Within SevenNet-l3i5 (machine-learned potential), Te₂SiO₆ (P2₁/c, no. 14) is found to have an atomic volume of 15 Å^3/atom.
Within PBEsol, Pb2TiTaO6 (P4/mmm) is found to have an atomic volume of 13 Å^3/atom.
Ag₁₂Sn₃Sb (Pmm2, no. 25) (+1.5% uniaxial strain along [100]) was studied in PBEsol, where its atomic volume equals 18 Å^3/atom.
Within PBEsol, ordered In₀.₇₅Ga₀.₂₅ (Fm3̄m, no. 225) is found to have an atomic volume of 24 Å^3/atom.
Ta₂O₅ (Cmmm, no. 65) (+0.5% biaxial strain in the (100) plane) was studied in r2SCAN, where its atomic volume equals 14 Å^3/atom. Experimentally, unstrained Ta2O5 (Pmmm) has a volume of 12.73 Å³/atom (diffraction).
Within PET-MAD-S 1.6 (machine-learned potential), TaWMo₂P₄ (P3m1, no. 156) (remark: doubtful: it relaxed to a cell whose proportions differ from the given one's by over 8%) is found to have an atomic volume of 17 Å^3/atom.
WZ AlAs was studied in PBEsol (remark: doubtful), where its atomic volume equals 23 Å^3/atom. As measured, AlAs (F-43m) has a volume of 22.67 Å³/atom (diffraction).
Within PBE, SrCo₃Ni₂Sn (P6₃/mmc, no. 194) is found to have an atomic volume of 15 Å^3/atom.
Within rigid-ion Morse (force field), SiZrO₄ (Cmmm, no. 65) (at 3 GPa) is found to have an atomic volume of 10 Å^3/atom. Experiment gives SiZrO4 (I41/amd) at ambient pressure a volume of 10.99 Å³/atom (diffraction).
Within PBE, Y₂GeSiO₇ (Pm, no. 6) is found to have an atomic volume of 14 Å^3/atom.
Al₄C₂Sn (R3m, no. 160) (at 4 GPa) was studied in LDA, where its atomic volume equals 14 Å^3/atom.
Within PBE, α-Sr₃P₂O₈ (R3̄m, no. 166) (-0.8% biaxial strain in the (0001) plane) is found to have an atomic volume of 13 Å^3/atom. In the lab, unstrained Sr3P2O8 (R-3m) shows a volume of 12.76 Å³/atom (300 K, diffraction).